Simulation summary

[r2SCAN+U] titania (TiO2) (P-31m), without spin polarization: computed direct band gap = 2.55 eV [experiment: TiO2 (anatase, I41/amd): smallest direct gap = 3.5 eV]
[r2SCANh] Tl2CoPdF6 (P4/mmm): magnetic moment per atom = 0.00 μB/atom
[HSE06 hybrid DFT] Na4Li11Nb5O20 (P2/c): magnetic moment per atom = 0.00 μB/atom
[DFT (PBE)] GdBN2 (R-3m): E_f = -1.30 eV/atom
[r2SCAN+rVV10] Ca3GaP3 (Pnma): E_f = -1.20 eV/atom
[r2SCAN+rVV10] La12Ni3Zn4 (R3): magnetic moment per atom = 0.00 μB/atom
[HSE06+D3] ZrSnSe2S (Pnma): magnetic moment per atom = 0.00 μB/atom
[r2SCAN meta-GGA] LiScS2 (P4/mmm): density = 2.76 g/cm³, ΔE vs. competing phases = 112 meV per atom, E_coh per atom = 4.79 eV/atom
[r2SCAN meta-GGA] CaBe2Ge2-type ThCo2P2: E_f = -1.04 eV/atom
[r2SCAN+rVV10] EuIF (R-3m): density = 5.85 g/cm³, ΔE vs. competing phases = 137 meV per atom, E_coh per atom = 4.51 eV/atom
[DFT (PBE)] Ta (Pm-3n), no spin: density = 16.04 g/cm³, E_coh per atom = 8.11 eV/atom, DOS at the Fermi level = 0.67 per eV per atom [experiment: Ta (Im-3m): density = 16.6 g/cm³ (bulk); Ta (bcc, Im-3m): cohesive energy = 8.1 eV per atom]
[r2SCAN+U] Sr2CrMoO6 (P21/c): maximum atomic magnetic moment μ_max = 2.31 μ_B, J_s = 0.19 T, energy change from FM to the most stable non-FM ordering = -77 meV per magnetic atom
[a relaxation time of 10 fs in r2SCAN] CsSn (C2/c), temperature: 300, doping: 20: n-type PF_max (300 K, τ = 10 fs) = 11.5 μW/(cm K²), p-type PF_max (300 K, τ = 10 fs) = 5.8 μW/(cm K²)
[r2SCAN+U+rVV10] tetragonal RbCrF3 perovskite: maximum atomic magnetic moment μ_max = 3.10 μ_B, J_s = 0.00 T, energy change from FM to the most stable non-FM ordering = -4.1 meV per magnetic atom
[PBE+U] K2MgCrF6 (P4/mmm): magnetic moment per atom = 0.00 μB/atom
[r2SCAN meta-GGA] Ru(CN)2 (P4_2/mnm): magnetic moment per atom = 0.00 μB/atom
[the RPA on formation and cohesion (on PBEsol's orbitals)] sodium tetrafluoroaluminate (NaAlF4) (Cmcm): random-phase-approximation (RPA) formation energy = -3.53 eV/atom, E_coh (RPA) = 4.63 eV/atom
[PBEsol against the same mixture] BaSrS2 (R-3m), compare: mixture: energy above the competing phase assemblage at the GGA-PBEsol level = 11 meV per atom
[r2SCAN meta-GGA] AgCo3CrSe5 (Cm): magnetic moment per atom = 0.00 μB/atom
[r2SCAN meta-GGA] Li2Fe11Pd3N4 (Pmmm): computed bandgap energy = 0.00 eV
[rev-vdW-DF2] silver tetrachloroaurate (AgAuCl4) (P2_1/c): mean atomic volume = 24.9 Å3/atom [experiment: AgAuCl4 (C2/c): volume = 24.88 Å³/atom (diffraction)]
[r2SCAN meta-GGA] Ba3Lu2O5S (P4/mmm): mean atomic volume = 19.2 Å3/atom
[r2SCAN meta-GGA] Cs2KOsO6 (Imm2): magnetic moment per atom = 0.10 μB/atom
[r2SCAN+U] MgAlCrO4 spinel (Imma): magnetic moment per atom = 0.00 μB/atom
[r2SCAN+U] eldfellite (sodium iron(III) sulfate): E_f = -1.75 eV/atom
[r2SCAN+U] Fe2CrSbO6 (P1): maximum atomic magnetic moment μ_max = 3.41 μ_B, J_s = 0.53 T, energy change from FM to the most stable non-FM ordering = -30.5 meV per magnetic atom
[r2SCAN meta-GGA] CrZnSbTe (P3m1) (remark: the magnetic order is undecided): magnetic moment per atom = 0.79 μB/atom
[r2SCAN meta-GGA] Rb4NaTlO4 (P21212): mean atomic volume = 21.6 Å3/atom
[HSE06+D3] NaAuTe (P6_3/mmc): E_f = -0.57 eV/atom
[HSE06 with spin-orbit coupling] BaNiP2 (Cmcm): offset of the lowest direct bandgap above the fundamental bandgap (HSE06 hybrid functional with spin–orbit interaction) = 0.43 eV, SOC-induced band gap narrowing (HSE06) = 0.00 eV
[r2SCAN meta-GGA] Li8Sb2Te (Immm): magnetic moment per atom = 0.00 μB/atom
[r2SCAN+rVV10] KNbV2O8 (Pmn2_1), without spin polarization: computed bandgap energy = 2.17 eV